Simulation summary

Crystal & Space group & Functional & Volume per atom [Å³/atom] & observed \\
\hline
Pt6P & P4/mmm & DFT (r2SCAN) & 15.3 & - \\
trigonal Ag3 Hg1 Zn1 & P3m1 & DFT (r2SCAN) & 17.8 & - \\
cubic Li1 N2 Pa1 & Fm-3m & r2SCAN+rVV10 & 10.7 & - \\
rhombohedral Dy1 O4 Pa1 & R-3m & DFT (r2SCAN) & 13.0 & - \\
Na7Lu8PdS16 & Cm & DFT (r2SCAN) & 21.6 & - \\
monoclinic As4 P2 Pt4 Tl1 & Cc & DFT (r2SCAN) & 18.7 & - \\
trigonal Cu1 Te2 Y1 & P3m1 & DFT (r2SCAN) & 28.2 & - \\
ScNiSi3 & Cmmm & DFT (r2SCAN) & 15.1 & - \\
CoBe3Al2 & R3m & DFT (r2SCAN) & 10.3 & - \\
monoclinic Al2 Cd1 S4 & P2$_{1}$ & DFT (r2SCAN) & 22.9 & Al2 Cd1 S4 (I-4): volume 22.82 Å³/atom (diffraction) \\
rhombohedral Al1 Co3 O6 & R3 & DFT (r2SCAN) & 8.5 & - \\
cubic Be2 H6 Os1 & Fm-3m & DFT (r2SCAN) & 6.3 & - \\
orthorhombic B2 N7 P2 Pa1 & Pmn2$_{1}$ & DFT (r2SCAN) & 9.2 & - \\
orthorhombic Au2 Yb1 & Imma & r2SCAN+rVV10 & 21.2 & Au2 Yb1 (I4/mmm): volume 19.53 Å³/atom (diffraction) \\
GdCuO2 & R-3m & DFT (r2SCAN) & 16.0 & - \\
tetragonal Br2 In2 O5 Sr3 & I4/mmm & r2SCAN+rVV10 & 18.1 & - \\